- La3Pb (space group Pm-3m, No. 221): MACE-MPA-0 (machine-learned potential) energy of formation -0.39 eV per atom
- YAH (yttrium orthoaluminate): PBE volume 12.0 Å³ per atom [expt.: volume 12.34 Å³/atom (diffraction)]
- In7AlP8 (space group P-42m): SCAN hole mass (harmonic mean over directions) 0.198 m_e
- RuCo2Si6 (space group P-3m1, No. 164), at 20 GPa: PBE change in volume -8.802 %
- CaLa2HfZn4 (space group R-3m), +2% uniaxial strain along [0001]: PBEsol density of states within about 0.2 eV of the Fermi level 0.964 states/eV per atom, energy relative to the unstrained cell 2.061 meV/atom, uniaxial stress, positive in tension 1.507 GPa
- Ga2Al2SbAs3 (space group Cm, No. 8), +2.25% biaxial strain in the (010) plane, other dimensions held: WC (remark: doubtful: the gap is so narrow that the bands may be crossed or inverted) calculated smallest direct gap 0.066 eV
- LuAlTa2O8 (space group P2, No. 3): MACE-MPA-0 (machine-learned potential) (remark: without LO-TO splitting) top optical phonon 799 cm⁻¹
- Ti2Nb3CN4 (space group Immm, No. 71): WC density of states within about 0.2 eV of the Fermi level 0.422 states/eV per atom
- LiCu2F5 (space group Cmcm, No. 63), -1.2% uniaxial strain along [001]: MACE-MPA-0 (machine-learned potential) energy relative to the unstrained cell 0.445 meV/atom, uniaxial stress, positive in tension -0.940 GPa
- NbW2MoTe8 (space group Pmm2, No. 25): TPSS (remark: doubtful) density of states within about 0.4 eV of the Fermi level 0.308 states/eV per atom
- Zn5STe4 (space group R3m, No. 160): PBEsol volume 26.2 Å³ per atom
- Lu4GdNi19B6 (space group P6/mmm, No. 191): PBE+U net moment 0.23 μB per atom
- PdPbBi (space group I4mm, No. 107), +1.5% biaxial strain in the (001) plane, other dimensions held: PBE+D3(BJ) density of states at the Fermi level 0.439 states/eV per atom, mean Fermi velocity 8.437 10⁵ m/s, energy relative to the unstrained cell 4.851 meV/atom, mean in-plane stress, positive in tension 2.072 GPa
- Ga2YB3N6 (space group P3m1): HSE06 calculated band gap 1.96 eV
- W3MoSe8 (space group Pmm2, No. 25): HSE06 calculated band gap 1.29 eV
- La2Mn3AuSi4 (space group P-4m2): PBEsol density of states within about 0.2 eV of the Fermi level 0.681 states/eV per atom, spin polarisation near the Fermi level -18.90 %, largest spin moment on one atom 2.947 μB
- Fe3CoNi2 (space group Pmmm, No. 47), at 2.5 GPa: MEAM (force field) (remark: doubtful: it relaxed to a cell whose proportions differ from the given one's by over 8%) volume 11.4 Å³ per atom
- Cd4AlVO8 (space group P2/m, No. 10): RPBE volume 12.4 Å³ per atom
- Mg2GeZnS4 (space group P4mm, No. 99), +1.5% shear strain between [100] and [001]: LDA shear stress 0.721 GPa
- tetragonal perovskite lead titanium oxide, +1.2% uniaxial strain along [100]: HSEsol calculated smallest direct gap 3.792 eV
- HSe (space group P41212, No. 92): LDA hole mass (harmonic mean over directions) 1.606 m_e, shear modulus (Hill average) 12.72 GPa, Young's modulus (Hill average) 31.77 GPa, elastic constant C11 34.82 GPa, elastic constant C12 14.27 GPa
- Ag3Cu3Sn2 (space group Amm2, No. 38), -0.8% biaxial strain in the (001) plane: PBEsol volume 16.1 Å³ per atom
- CaMgGe (space group F-43m, No. 216), -3% biaxial strain in the (111) plane, other dimensions held: PBEsol calculated band gap 0.61 eV
- KCoO2 (space group I-4, No. 82), +0.75% biaxial strain in the (001) plane: PBEsol+U largest spin moment on one atom 2.801 μB